[RPBE+D3] InGaNAs (P3m1): density of states within about 0.2 eV of the Fermi energy = 0.297 states/eV per atom
[PET-OMat-S (machine-learned potential)] GeSi2N4 (Pm, No. 6), neutral V_Si (site 2 of 4), 42-atom cell, from the pure elements: energy of formation = 11.0 eV
[r2SCAN+rVV10] MgCdSSe (Pmm2, No. 25): electron band mass = 0.20 m0
[r2SCAN+D3(BJ)] NbMoS2Se2 (P3m1), neutral Se vacancy (site 1 of 4), 36-atom cell: mean outward displacement of first-shell atoms from the defect site = 0.017 Å, largest atomic shift in the host crystal = 0.115 Å
[DFT-PBE] beta-GaAlO3, (100) slab, 11.7 Å film: E_vac − E_CBM = 3.7 eV
[DFT-PBE] CoFe (Cmmm, No. 65), (010) slab, 8.0 Å film: magnetic moment per atom = 2.2 μB per atom
[DFT (r2SCAN)] Ga4Al3Sb7 (Cm, No. 8): cell length a = 18.95 Å, b = 4.355 Å, c = 10.64 Å
[PW91] HfZr3C4 (Pm-3m, No. 221), neutral Zr_Hf, 32-atom cell, from the pure elements (remark: doubtful: it includes the strain energy of another functional's geometry): energy of formation = 0.1 eV
[HSE06@PBE] Ba2YNbO6 (Fm-3m), (110) surface, 5.9 Å film: ionization potential (IP) = 6.2 eV
[DFT (LDA)] CdCl2 (cadmium chloride) (R-3m, No. 166), 2D slab, 2 layers: E_vac − E_CBM = 4.6 eV
[HSE06@PBE] MgZnO2 (P3m1), (11-20) surface, 4.9 Å film: computed direct band gap = 3.943 eV [measured: MgZnO2 (alloy, P63mc): band gap = 4.5 eV (film)]
[DFT (LDA)] SnGe3O4, 2D slab (remark: doubtful: it relaxed to a cell whose proportions differ from the given one's by over 8%): ionization potential (IP) = 5.6 eV